* ScInN2 (scandium indium nitride) [R-3m, no. 166], (10-10) face, 5.6 Å film: GGA-PBEsol surface energy γ 2.60 J m⁻²
* BaAl4 intermetallic [I4/mmm, no. 139], Si at the Al position (5-fold site), 1 in 20: r²SCAN unit-cell parameter a 4.569 Å, unit-cell parameter c 11.18 Å, average distance from the impurity site to the 5 nearest atoms 2.640 Å, relative variation of the volume per atom -0.897 %
* ZrWN2 (zirconium tungsten nitride) [P-6, no. 174], Bi at the Zr position (3-fold site), 11.1% Bi: r²SCAN mean density of states in a window of roughly ±0.4 eV centred on EF 0.149 states/eV per atom
* NiAl3 intermetallic [C2/m, no. 12], (010) face, 6.9 Å film: PET-OMat-S (machine-learned potential) surface energy γ 1.12 J m⁻²
* TaSi3C2Ge2 [Cm, no. 8], Al at the Si position (site 1 of 3), 1 in 9: GGA-PBEsol unit-cell parameter a 9.800 Å, unit-cell edge length b 3.049 Å, unit-cell parameter c 7.691 Å, average distance from the impurity site to the 3 nearest atoms 1.940 Å, relative variation of the volume per atom 0.934 %
* TlBPAs [R3m, no. 160]: PBE+D3(BJ) mean density of states in a window of roughly ±0.4 eV centred on EF 0.162 states/eV per atom
* TiCrBr5Cl, sheet: GGA-PBE (remark: doubtful: the gap is so narrow that the bands may be crossed or inverted) calculated energy band gap 0.14 eV
* CdZnSe2 [P3m1]: GGA-PBE (remark: doubtful: it includes the strain energy of another functional's geometry) ΔHf -0.55 eV per atom
* GaAlN2 (gallium aluminum nitride) [P3m1, no. 156], C at the N position (next to 1 Al and 3 Ga), under -2% of biaxial strain in the (0001) plane, 1 in 18: GGA-PBEsol unit-cell parameter a 3.083 Å, unit-cell parameter c 5.184 Å, average distance from the impurity site to the 4 nearest atoms 1.935 Å, relative variation of the volume per atom 0.714 %
* Ta4N4SeS3 [I4mm], neutral N vacancy, 24-atom cell, from the pure elements: GGA-PBEsol formation enthalpy 1.25 eV
* HfSeTe [P-3m1], sheet, 1 layer: r²SCAN mean density of states in a window of roughly ±0.2 eV centred on EF 0.131 states/eV per atom
* ScIn2AlN4 (scandium indium aluminum nitride) [Cm, no. 8], (010) face, 3.4 Å film: r2SCAN+SOC (remark: doubtful: it includes the strain energy of another functional's geometry) surface energy γ 1.39 J m⁻²
* Hf2Nb3WN6 (hafnium niobium tungsten nitride) [P3m1, no. 156], Zr at the W position, 1 in 4: GGA-PBE mean density of states in a window of roughly ±0.4 eV centred on EF 0.299 states/eV per atom
* YSc2AlN4 (yttrium scandium aluminum nitride) [Pmmm, no. 47]: LDA volume per atom 11.1 Å³ per atom
* PbO (lead oxide) [Pmn2_1, no. 31], 2D sheet, 1 layer: rev-vdW-DF2 mean nearest-neighbour distance 2.242 Å, geometric thickness (center to center of the outermost atoms) 2.788 Å, unit-cell parameter a 3.520 Å, unit-cell edge length b 3.554 Å
* Ge2SSe [Pmn2_1, no. 31], As at the S position, 12.5% As: SCAN calculated maximum bandgap in the neighbourhood of the Fermi energy 0.880 eV, calculated energy separation between the highest filled and lowest empty states 0.000 eV [lab value: undoped Ge2SSe (alloy, Pnma): band gap 1.38 eV (polarised absorption and photoreflectance)]
* rock-salt NaBr [Fm-3m, no. 225], (110) face, 4.2 Å film: HSE06 calculated minimum direct band gap 5.035 eV [lab value: bulk NaBr (NaCl structure, Fm-3m): band gap 7.5 eV]
* GaAlP2 [P3m1], neutral P-on-Al antisite, 36-atom cell: r²SCAN average outward relaxation of the first-neighbor shell around the defect 0.027 Å, maximum displacement of a host atom from its unrelaxed position 0.068 Å
* NaLaTi2O6 (sodium lanthanum titanium oxide) [I-42m, no. 121], Ca at the Na position, 1 in 4: WC (remark: doubtful) total magnetic moment per cell 0.004 μB, largest local magnetic moment (spin contribution) 0.000 μB
* demicheleite-(I) (BiSI) [Pnma, no. 62], Hf at the Bi position, 1 in 8: rev-vdW-DF2 ΔE_sub -1.31 eV
* PtPdSi2 (platinum palladium silicide) [Pmn2_1, no. 31], (100) face, 3.6 Å film: GGA-PBE mean nearest-neighbour distance 2.431 Å, height difference between the highest and lowest nuclei in the film 2.550 Å, minimum nearest-neighbour distance 2.431 Å
* Ni2Si (nickel silicide) [Pnma, no. 62]: SevenNet-0 (machine-learned potential) volume per atom 10.9 Å³ per atom [lab value: volume 10.92 Å³/atom (diffraction)]
* Pb3CdTe4 [C2/m], (100) surface, 14.6 Å film: GGA-PBE CBM depth below vacuum 3.30 eV
* SrGe2 [P-3m1]: GGA-PBE unit-cell parameter a 4.178 Å, unit-cell parameter c 5.167 Å, mass per unit volume 4.951 g/cm^3, mean nearest-neighbour distance 2.802 Å, minimum nearest-neighbour distance 2.609 Å [lab value: a = 4.104, c = 5.165 Å (diffraction)]
* Li3AlGa2O6 (lithium aluminum gallium oxide) [C2/m, no. 12]: GGA-PBEsol total (electronic + ionic) dielectric constant 14.4
* ThAl4C4 (thorium aluminum carbide) [I4/m, no. 87]: GGA-PBEsol mean density of states in a window of roughly ±0.4 eV centred on EF 0.129 states/eV per atom
* HfSnO4 (hafnium tin oxide) [Cmmm, no. 65], (010) face, 3.5 Å film: HSE06 (remark: doubtful: so small a gap may close between the k-points) calculated energy band gap 0.10 eV
* tetragonal NaTaO3 [P4/mbm]: GGA-PBE volume per atom 12.0 Å³ per atom [lab value: NaTaO3 (Pnma): volume 11.74 Å³/atom (diffraction)]
* NiAs-type MgS [P63/mmc], Li substituting for Mg, 1 in 18: GGA-PBEsol ΔE_sub 1.66 eV
* h-WO3 [P6/mmm, no. 191]: r²SCAN Voigt–Reuss–Hill shear modulus 122.9 GPa, isotropic Young's modulus in the Voigt–Reuss–Hill (VRH) scheme 304.5 GPa, elastic constant C11 406.3 GPa, elastic constant C12 96.28 GPa, elastic constant C13 35.66 GPa, elastic constant C33 613.7 GPa
* WSSe, neutral S-on-W antisite in a sheet, 36-atom cell, from the pure elements: revPBE (remark: doubtful: it includes the strain energy of another functional's geometry) formation enthalpy 6.27 eV
* Cu2FeGeS4 [I-42m], Nb substituting for Ge, 1 in 4: GGA-PBE (remark: not the ground state) ΔE_sub -0.91 eV